DFT results

Task: estimate the r2SCAN+SOC result for the PtPd5(1 0 0) surface (C2/m, monoclinic) (slab thickness = 4.5 Å).
Answer: work function 5.29 eV

Task: estimate the SevenNet-0 (machine-learned potential) result for a neutral Pd-on-Y antisite in YPd4Al3 (R-3m) (32-atom cell, from the pure elements).
Answer: defect formation energy 1.80 eV

Q: What does GGA-PBEsol give for K substituting for Sr in SrPd2Ge2 (I4/mmm) (1 in 5)?
A: The density of states within about 0.4 eV of the Fermi level is 0.532 states/eV per atom.

Task: estimate the r2SCAN+rVV10 result for the MoPtPdNi(1 1 0) surface (P4mm, tetragonal) (slab thickness = 3.8 Å).
Answer: surface energy 2.62 J/m2

Q: What does r²SCAN give for Se_Sb[0] in Sn2Sb2Se5 (P-3m1, trigonal) (supercell size: 36 atoms, reference: pure elements) (remark: doubtful: it includes the strain energy of another functional's geometry)?
A: The defect formation energy is 1.17 eV.

Q: What does r²SCAN give for In_Ga in Ga2SiS (I-42d, tetragonal) (substitution level 1/20)?
A: The lattice constant a is 5.556 Å, the lattice constant c is 11.29 Å, the mean distance from the doped site to its 4 nearest neighbours is 2.566 Å and the change in volume per atom is 1.202 %.

Q: What does SevenNet-0 (machine-learned potential) give for Sn2SiGeO8 (I-4m2)?
A: The energy of formation is -1.84 eV/atom.

Task: estimate the GGA-PBEsol result for PdW15 (Cmmm, orthorhombic) (intermediate pair) (remark: doubtful).
Answer: interaction energy of the pair (negative for attraction) -0.109 eV

Task: estimate the r2SCAN+D3(BJ)-ATM+SOC result for the V4GeSiN2(11-20) surface (P-6m2, hexagonal) (slab thickness = 4.4 Å).
Answer: density of states within about 0.2 eV of the Fermi level 0.681 states/eV per atom

Task: estimate the rev-vdW-DF2 result for a sheet of MoReSe4 (Pmmn) (4 layers).
Answer: density of states within about 0.2 eV of the Fermi level 0.479 states/eV per atom

Q: What does HSE give for ordered Ta0.75Nb0.25B (Pm-3m, cubic)?
A: The density of states within about 0.4 eV of the Fermi level is 0.148 states/eV per atom, the shear modulus (Hill average) is 165.4 GPa, the Young's modulus (Hill average) is 410.7 GPa, the highest zone-centre vibration of the computed cell is 606.8 cm⁻¹, the energy of mixing from TaB and NbB in the Fm-3m structure is -0.894 meV/atom and the Poisson's ratio (Hill average) is 0.242.

Q: What does DFT-LDA give for SrAg5Se4 (Immm, orthorhombic) (remark: doubtful: it includes the strain energy of another functional's geometry)?
A: The energy of formation is -0.37 eV/atom.

Q: What does GGA-PBEsol give for CoCu2Al4 (R-3m, rhombohedral)?
A: The bulk modulus is 124 GPa.

Q: What does SG4 give for the AgCu4Zn5(1 1 0) surface (P4/mmm, tetragonal) (slab thickness = 8.1 Å) (remark: doubtful: it includes the strain energy of another functional's geometry)?
A: The surface energy is 1.41 J/m2.

Task: estimate the PET-OMat-S (machine-learned potential) result for TiTa2Te4 (C2/m).
Answer: energy of formation -0.43 eV/atom

Task: estimate the GGA-PBEsol result for BaAg2GeSe4 (I-42m, tetragonal).
Answer: volume 25.8 Å³/atom
In experiments on BaAg2GeSe4 (I222), the volume is 26.44 Å³/atom (diffraction).

Q: What does SCAN+rVV10 give for the FePt2Ga(1 0 0) surface (I4/mmm, tetragonal) (slab thickness = 7.8 Å) (remark: doubtful: it includes the strain energy of another functional's geometry)?
A: The surface energy is 2.16 J/m2.

Task: estimate the r2SCAN+D3(BJ)-ATM result for N_S (site 2 of 3) in γ-Li3PS4 (substitution level 1/16).
Answer: computed widest gap near the Fermi level 2.505 eV and computed gap between filled and empty levels 0.552 eV

Q: What does PET-OMat-S (machine-learned potential) give for Mg_Si in C54 TiSi2 (Fddd, orthorhombic) (substitution level 1/24)?
A: The substitution energy is 1.45 eV.

Task: estimate the r²SCAN result for Hf8MoW3Pb4 (I4/mmm, tetragonal).
Answer: volume 20.4 Å³/atom

Task: estimate the r²SCAN result for Mo3Ga2B2 (Immm).
Answer: density of states within about 0.4 eV of the Fermi level 0.640 states/eV per atom

Q: What does r²SCAN give for InGaSb2 (I-42d)?
A: The lattice constant a is 6.362 Å and the lattice constant c is 12.59 Å.

Q: What does GGA-PBEsol give for CdPbAsSb (Cm, monoclinic)?
A: The bulk modulus is 42 GPa.

Q: What does MACE-MPA-0 (machine-learned potential) give for HfVO4 (Pmmm, orthorhombic)?
A: The shear modulus (Hill average) is 80.02 GPa, the Young's modulus (Hill average) is 212.4 GPa, the Poisson's ratio (Hill average) is 0.327, the longitudinal speed of sound in a polycrystal is 6.683 km/s, the transverse speed of sound in a polycrystal is 3.387 km/s and the elastic Debye temperature is 498.7 K.